Simulation summary

Formula & Space group & System & Method & Remark & Result & measured \\
\hline
Y$_2$PF$_3$ & Cmmm & - & r2SCAN & - & mean electron effective mass 0.91 m_e & - \\
Pb$_6$SeTe$_5$ & P$\bar{3}$m1 & uniaxially strained by -1% along [11$\bar{2}$0] & PBEsol & doubtful & hole mass (harmonic mean over directions) 0.104 m_e & - \\
Al$_3$P$_2$As & P3m1 & - & GFN1-xTB (tight binding) & - & elastic constant C44 29.81 GPa; Poisson's ratio (Hill average) 0.286; Vickers hardness (empirical estimate) 5.214 GPa; longitudinal speed of sound in a polycrystal 6.406 km/s; transverse speed of sound in a polycrystal 3.506 km/s; elastic Debye temperature 418.8 K & - \\
CrVO4-type PVO$_4$ & Cmcm & (001) in-plane biaxial strain of -0.75% & r2SCAN & - & longest distance from O to its first shell of neighbours 1.557 Å; strain normal to the (001) plane 0.686 % & - \\
SnSSe & P6$_3$mc & keeping the ReSSe lattice & optB88-vdW & - & calculated band gap 0.00 eV & SnSSe (alloy, P-3m1): band gap 1.59 eV (nanostructure, diffuse reflectance) \\
CdZnSn$_2$O$_6$ & R3 & (10$\bar{1}$0) in-plane biaxial strain of -2.25% & PBEsol & - & mean electron effective mass 0.18 m_e & - \\
Cd$_4$S$_3$Se & P3m1 & (0001) in-plane biaxial strain of -1% & PBE & - & hole mass (harmonic mean over directions) 0.314 m_e; energy relative to the unstrained cell 1.781 meV/atom; mean in-plane stress, positive in tension -0.879 GPa & - \\
GeSi$_5$ & P3m1 & ε = +2% along [0001], all other strain components zero & Tersoff (force field) & - & energy relative to the unstrained cell 4.614 meV/atom; uniaxial stress, positive in tension 3.574 GPa & - \\
WTiO$_4$ & Cmmm & - & PBE & - & formation energy -2.42 eV/atom & - \\
MnFe$_2$Co$_4$Ni$_5$ & Pmmm & uniaxially strained by +1.2% along [001] & MEAM (force field) & - & volume 11.3 Å³/atom & - \\
Mg2SnPCl3 & P4/mmm & - & PET-MAD-S 1.6 (machine-learned potential) & - & shear modulus (Hill average) 27.13 GPa; Young's modulus (Hill average) 69.06 GPa; elastic constant C11 110.8 GPa; elastic constant C12 27.70 GPa; elastic constant C13 22.03 GPa; elastic constant C33 92.65 GPa & - \\
GeBi$_2$Sb$_2$Se$_7$ & P3m1 & - & rVV10 & - & formation energy -0.31 eV/atom & - \\
HfTi$_3$O$_8$ & Pm & (001) in-plane biaxial strain of +1% & PBEsol & - & lattice constant a 6.094 Å; lattice constant b 3.827 Å; lattice constant c 9.025 Å; density 3.551 g/cm³; mean distance to the nearest neighbour 1.859 Å; shortest distance from Hf to its first shell of neighbours 1.924 Å & - \\
selenium (Se) & P3$_1$21 & - & PBE+SOC & doubtful: it relaxed to a cell whose proportions differ from the given one's by over 8% & volume 29.9 Å³/atom & volume 27.26 Å³/atom (diffraction) \\
Ta2NbSi6 & C222 & - & PBE & - & density of states within about 0.2 eV of the Fermi level 0.370 states/eV per atom & - \\
GeSiO$_4$ & P2 & uniaxially strained by -0.5% along [001] & rigid-ion Morse (force field) & - & volume 14.3 Å³/atom & - \\
TiPtPd$_2$Si$_4$ & Pm & keeping the TiPtNi$_2$Si$_4$ lattice & r2SCAN & - & density of states within about 0.2 eV of the Fermi level 0.359 states/eV per atom & - \\
SnGe$_2$S$_3$ & C2/m & - & MACE-MPA-0 (machine-learned potential) & without LO-TO splitting & highest zone-center phonon frequency 245 cm-1 & - \\
HgZn$_4$S$_3$Se$_2$ & R3m & - & HSE06 & - & calculated smallest direct gap 1.232 eV & - \\
Cd$_2$ZnS$_2$Se & I$\bar{4}$m2 & (001) in-plane biaxial strain of +0.5% & LDA & without LO-TO splitting & highest zone-center phonon frequency 307 cm-1 & - \\
Mg3ZnO4 & Pm-3m & +1.2% uniaxial strain along [111] & RPBE & - & energy relative to the unstrained cell 1.220 meV/atom; uniaxial stress, positive in tension 3.214 GPa & - \\
germanium monosulfide (GeS) & F$\bar{4}$3m & - & MACE-MPA-0 (machine-learned potential) & doubtful: it includes the strain energy of another functional's geometry & formation energy 0.06 eV/atom & GeS (orthorhombic, Pnma): formation enthalpy -69 kJ/mol \\
WVO$_4$ & Pnc2 & - & PBEsol & - & net magnetic moment 0.28 μB/atom & - \\
Gd$_3$Pd$_2$Ni$_{11}$B$_2$ & Cmmm & - & PBE+U & - & formation energy -0.42 eV/atom & - \\
rock salt cadmium selenide & - & uniaxially strained by +3.6% along [111] & SCAN & - & calculated band gap 0.00 eV & unstrained CdSe (phase not stated): band gap 1.74 eV (bulk, direct) \\
4H-silicon carbide & - & (0001) in-plane biaxial strain of +1.5%, no out-of-plane cell relaxation & GW (G0W0 from PBE) & - & calculated smallest direct gap 4.276 eV & unstrained SiC (cubic, F-43m): smallest direct gap 6.0 eV (300 K) \\
GeSi$_7$C$_8$ & P3m1 & ε = +2% along [0001], all other strain components zero & rVV10 & - & hole mass (harmonic mean over directions) 0.589 m_e; energy relative to the unstrained cell 6.646 meV/atom; uniaxial stress, positive in tension 9.663 GPa & - \\
VNbC$_2$ & P4/mmm & - & PBE & - & volume 10.3 Å³/atom & - \\
La$_2$PN & P4/mmm & keeping the Y$_2$PN lattice & WC & - & density of states within about 0.2 eV of the Fermi level 0.233 states/eV per atom; mean Fermi velocity 3.225 10⁵ m/s & - \\
ZnSiPAs & P3m1 & - & HSEsol & - & calculated smallest direct gap 0.313 eV & - \\
Ti$_3$VO$_8$ & P$\bar{4}$m2 & uniaxially strained by +1.6% along [001] & rSCAN & - & net magnetic moment 0.08 μB/atom & - \\
LiWO$_2$ & R$\bar{3}$m & - & PBE & doubtful: it includes the strain energy of another functional's geometry & formation energy -1.71 eV/atom & - \\